{"formula": "PbSn4SeTe4 (100) surface", "sg": "I4/mmm", "case": "8.8-Å-thick slab", "xc": "LAK", "remark": "doubtful: it includes the strain energy of another functional's geometry", "surface energy [J/m²]": 0.1}
{"formula": "wurtzite-stannite Cu2HgSiS4", "case": "Re substitutional on Hg, 1 of 4 replaced", "xc": "DFT (PBEsol)", "remark": "doubtful: the cell isn't fully relaxed", "net spin moment of the cell [μB]": 0.926, "largest spin moment on one atom [μB]": 0.316}
{"formula": "Cd2SeTe", "sg": "P4/nmm", "case": "(100) surface, 8.3 Å film", "xc": "hybrid DFT (HSE06)", "computed smallest direct gap [eV]": 1.719}
{"formula": "InAl5N5P", "sg": "P3m1", "case": "neutral O interstitial, 48-atom cell, from the pure elements", "xc": "r2SCAN+D3(BJ)", "formation energy [eV]": -2.2}
{"formula": "MnCo3 (100) surface", "sg": "I4/mmm", "case": "6.9-Å-thick slab", "xc": "HSEsol", "net magnetic moment [μB per atom]": 2.4}
{"formula": "Sr2Sb2O7", "sg": "Imma", "case": "neutral Sb vacancy (site 1 of 2), 44-site supercell", "xc": "hybrid DFT (HSE06)", "computed widest gap near the Fermi level [eV]": 0.684, "computed gap between filled and empty levels [eV]": 0.684, "net spin moment of the cell [μB]": 5, "experiment": "undoped Sr2Sb2O7 (Imma): band gap 3.86 eV (powder, UV-vis diffuse reflectance)"}
{"formula": "NiAgCu4", "sg": "P-3m1", "case": "(10-10) surface, 9.0 Å film", "xc": "hybrid DFT (HSE06)", "computed band gap [eV]": 0.0}
{"formula": "TaIrSi", "sg": "Pnma", "case": "Mn substitutional on Ta, 1 of 8 replaced", "xc": "hybrid DFT (HSE06)", "density of states within about 0.4 eV of the Fermi level [states/eV per atom]": 0.257, "spin polarisation near the Fermi level [%]": 4.86, "net spin moment of the cell [μB]": 3.916, "largest spin moment on one atom [μB]": 4.232}
{"formula": "HfTa3Si2 (110) surface", "sg": "Fmm2", "case": "6.6-Å-thick slab", "xc": "DFT (r2SCAN)", "mean distance to the nearest neighbour [Å]": 2.621, "distance between the film's outermost nuclei [Å]": 5.058, "shortest distance between two atoms [Å]": 2.555}
{"formula": "RuNiCu2", "sg": "R3m", "xc": "DFT (PBEsol)", "lowest optical phonon at the zone centre (negative if imaginary) [cm⁻¹]": 90.87}
{"formula": "Mo3VS5Se3", "sg": "P3m1", "xc": "HSE06+D3(BJ)", "density of states within about 0.4 eV of the Fermi level [states/eV per atom]": 0.044, "spin polarisation near the Fermi level [%]": 10.36, "largest spin moment on one atom [μB]": 1.126}
{"formula": "Ga5Al3Se7S", "sg": "P3m1", "case": "P substituting for Se (site 3 of 7), 14.3% P", "xc": "r2SCAN+D3(BJ)", "remark": "doubtful", "net spin moment of the cell [μB]": 0.225, "largest spin moment on one atom [μB]": 0.081}
{"formula": "La8PtPd5", "sg": "I-4", "case": "Au substitutional on Pd (site 1 of 2), 1 of 10 replaced", "xc": "v2-sregTM", "density of states within about 0.4 eV of the Fermi level [states/eV per atom]": 1.030}
{"formula": "LaScPd2", "sg": "P4/mmm", "case": "(110) surface, 7.2 Å film", "xc": "DFT (PBEsol)", "surface energy [J/m²]": 1.0}
{"formula": "β′-Mg9Si5", "case": "Al substitutional on Si (site 2 of 3), 1 of 10 replaced", "xc": "optPBE-vdW", "density of states within about 0.4 eV of the Fermi level [states/eV per atom]": 0.217}
{"formula": "L10 VIr", "sg": "P4/mmm", "case": "Cd substitutional on Ir, 1 of 16 replaced", "xc": "hybrid DFT (HSE06)", "substitution energy [eV]": 1.3}
{"formula": "Pt2AuCu2Pd3", "sg": "C2/m", "xc": "PET-OMAD-S (machine-learned potential)", "shear modulus (Hill average) [GPa]": 58.59, "Young's modulus (Hill average) [GPa]": 160.2, "highest zone-centre vibration of the computed cell [cm⁻¹]": 241.0, "energy of mixing from Pt2AuCu5 and Pt2AuPd5 in the I4/mmm structure [meV/atom]": -4.501, "Poisson's ratio (Hill average)": 0.367, "longitudinal speed of sound in a polycrystal [km/s]": 4.300}
{"formula": "RbLiH2Cl4", "sg": "I222", "xc": "DFT (PBEsol)", "volume [Å³ per atom]": 22}
{"formula": "SnO2 (001) surface", "sg": "Pnma", "case": "5.6-Å-thick slab", "xc": "MACE-MPA-0 (machine-learned potential)", "surface energy [J/m²]": 0.7}
{"formula": "SrZn2F6", "sg": "C2/m", "case": "(010) surface, 8.0 Å film", "xc": "hybrid DFT (HSE06)", "ionization potential [eV]": 9.0}
{"formula": "CuZnBi", "sg": "Cmcm", "case": "sheet, 2-layer slab", "xc": "r2SCAN+D3(BJ)", "remark": "doubtful", "work function [eV]": 4.0}
{"formula": "VMoFe2", "sg": "P4/mmm", "case": "(110) surface, 7.7 Å film", "xc": "DFT (PBEsol)", "density of states within about 0.2 eV of the Fermi level [states/eV per atom]": 1.121}
{"formula": "CaLaInGa (110) surface", "sg": "F-43m", "case": "5.3-Å-thick slab", "xc": "DFT (r2SCAN)", "mean distance to the nearest neighbour [Å]": 3.141, "distance between the film's outermost nuclei [Å]": 3.421, "shortest distance between two atoms [Å]": 3.061}
{"formula": "Sr6SeTe5", "sg": "C2/m", "case": "(010) surface, 13.9 Å film", "xc": "DFT (PBEsol)", "surface energy [J/m²]": 0.6}